First-principles data

O₃Sr in Aea2; DFT-r2SCAN (remark: without LO-TO splitting); maximum zone-center phonon frequency (no LO-TO splitting): 918 cm-1
ordered Ga₀.₂Al₀.₈P in I4̄; PET-MAD-S 1.6 (machine-learned potential) (remark: without LO-TO splitting); maximum zone-center phonon frequency (no LO-TO splitting): 434 cm-1
C49-Si₂Ti, biaxial ε_∥ = +1%, (100) plane; SevenNet-0 (machine-learned potential) (remark: without LO-TO splitting); maximum zone-center phonon frequency (no LO-TO splitting): 337 cm-1
Cu2GeSSe2 in Cmc21, +1.2% biaxial strain in the (010) plane; DFT-r2SCAN (remark: without LO-TO splitting); maximum zone-center phonon frequency (no LO-TO splitting): 318 cm-1
Cd2Zn4Se4STe in P1; DFT-PBEsol (remark: without LO-TO splitting); maximum zone-center phonon frequency (no LO-TO splitting): 304 cm-1
stannite Ag₂SnTe₄Zn; PET-MAD-S 1.6 (machine-learned potential) (remark: without LO-TO splitting); maximum zone-center phonon frequency (no LO-TO splitting): 188 cm-1
C₅Si₄Ti in P3m1; DFT-PBEsol (remark: without LO-TO splitting); maximum zone-center phonon frequency (no LO-TO splitting): 886 cm-1
Al₄CdSb₄Se in R3m; DFT-r2SCAN (remark: without LO-TO splitting); maximum zone-center phonon frequency (no LO-TO splitting): 365 cm-1
LaMgNi2Ga2 in P-3m1; DFT-r2SCAN (remark: without LO-TO splitting); maximum zone-center phonon frequency (no LO-TO splitting): 309 cm-1
Al₄BSb₅ in Cm; DFT-r2SCAN (remark: without LO-TO splitting); maximum zone-center phonon frequency (no LO-TO splitting): 522 cm-1
AsBr₆Li₂Tl in R3̄; GAM (remark: without LO-TO splitting); maximum zone-center phonon frequency (no LO-TO splitting): 244 cm-1
LiFeBr4 in I-4, on the lattice of LiFeCl4; HISS (remark: doubtful: it relaxed to a cell whose proportions differ from the given one's by over 8%; without LO-TO splitting); maximum zone-center phonon frequency (no LO-TO splitting): 333 cm-1
L12 FeNi₃ in Pm3̄m, under biaxial strain of +2.4% in the (001) plane, other dimensions fixed; MACE-MPA-0 (machine-learned potential) (remark: without LO-TO splitting); maximum zone-center phonon frequency (no LO-TO splitting): 240 cm-1
Rh in R-3m; DFT-PBEsol (remark: without LO-TO splitting); maximum zone-center phonon frequency (no LO-TO splitting): 236 cm-1
FeMnSnTa in F4̄3m; HISS (remark: without LO-TO splitting); maximum zone-center phonon frequency (no LO-TO splitting): 320 cm-1
MgPb2I6 in C2/m; rVV10 (remark: without LO-TO splitting); maximum zone-center phonon frequency (no LO-TO splitting): 188 cm-1
CoNiSi₂Zr in I4̄m2, under uniaxial strain of -1% in the [001] direction; DFT-PBEsol (remark: without LO-TO splitting); maximum zone-center phonon frequency (no LO-TO splitting): 508 cm-1
sphalerite-type CdTe, under uniaxial strain of +1% in the [001] direction; DFT-PBEsol (remark: without LO-TO splitting); maximum zone-center phonon frequency (no LO-TO splitting): 142 cm-1; vs experimental value: unstrained CdTe (F-43m): highest zone-centre phonon 141 cm⁻¹ (Raman scattering)
C₂N₄VZr₅ in P6̄m2; DFT-PBEsol (remark: without LO-TO splitting); maximum zone-center phonon frequency (no LO-TO splitting): 691 cm-1
MoS₂Te₂Ti in P3m1; HSE06+D3(BJ) (remark: without LO-TO splitting); maximum zone-center phonon frequency (no LO-TO splitting): 435 cm-1
MoTa₂V in P4/mmm; PET-MAD-S 1.6 (machine-learned potential) (remark: without LO-TO splitting); maximum zone-center phonon frequency (no LO-TO splitting): 254 cm-1
Ni5Al3 in Cmmm, +1% biaxial strain in the (010) plane; EAM (force field) (remark: without LO-TO splitting); maximum zone-center phonon frequency (no LO-TO splitting): 401 cm-1
SrAgZn2Sn in Imm2; DFT-PBEsol (remark: without LO-TO splitting); maximum zone-center phonon frequency (no LO-TO splitting): 188 cm-1
BGa₃In₂P₆ in Pmm2; PET-OMat-S (machine-learned potential) (remark: without LO-TO splitting); maximum zone-center phonon frequency (no LO-TO splitting): 586 cm-1
BaIn₂S₂Se₂ in Cccm; DFT-PBEsol (remark: without LO-TO splitting); maximum zone-center phonon frequency (no LO-TO splitting): 328 cm-1
MoN₃Ti₂Zr₆ in C2/m, -3% [010] uniaxial strain, lateral dimensions fixed; PET-MAD-S 1.6 (machine-learned potential) (remark: without LO-TO splitting); maximum zone-center phonon frequency (no LO-TO splitting): 691 cm-1
Ba₃O₉Sc₂Zr in P3̄m1, biaxial ε_∥ = +3%, (112̄0) plane; MACE-MPA-0 (machine-learned potential) (remark: without LO-TO splitting); maximum zone-center phonon frequency (no LO-TO splitting): 632 cm-1
ZrSc2Pt3Pd3In3 in Imm2, +1% biaxial strain in the (100) plane; DFT-r2SCAN (remark: without LO-TO splitting); maximum zone-center phonon frequency (no LO-TO splitting): 217 cm-1
Ba2SrZnS4 in Cmmm; DFT-PBEsol (remark: without LO-TO splitting); maximum zone-center phonon frequency (no LO-TO splitting): 274 cm-1
AsN₂NbTa₂ in Amm2; PET-OMAD-S (machine-learned potential) (remark: without LO-TO splitting); maximum zone-center phonon frequency (no LO-TO splitting): 501 cm-1
Ca₅OSe₄ in I4̄m2, constrained to the Cd₅OSe₄ lattice; DFT-HSE06 (remark: without LO-TO splitting); maximum zone-center phonon frequency (no LO-TO splitting): 527 cm-1
LaScCu2O2Te2 in P4mm; DFT-HSE06 (remark: without LO-TO splitting); maximum zone-center phonon frequency (no LO-TO splitting): 456 cm-1